When BaAg₂S₂ (P-3m1, #164) (ε_biax = -3% in the (10-10) plane) is calculated with PBEsol, the volume per atom is 22.3 A^3/atom. Measurements on unstrained BaAg2S2 (P-3m1) find a volume of 23.97 Å³/atom (diffraction).
We ran PBE on GaAlNAs (Pmm2, #25) and found that its a-axis lattice constant is 3.521 Å, its cell length b is 3.678 Å, its cell length c is 5.122 Å, its density is 4.647 g/cm³, its mean NN distance is 2.115 Å and its smallest first-neighbour distance of arsenic is 2.395 Å.
We ran Tersoff (force field) on SiGe (Amm2, #38) (ε_biax = +2.4% in the (100) plane) and found that its lowest zone-center optical phonon frequency (negative if imaginary) is 125.8 cm⁻¹.
When alpha-CsSnI3 (Pm-3m) (+2% uniaxial strain along [001]) is calculated with PBEsol, the volume per atom is 47.5 A^3/atom. In experiments on unstrained CsSnI3 (Pnma), the volume is 43.59 Å³/atom (300 K, diffraction).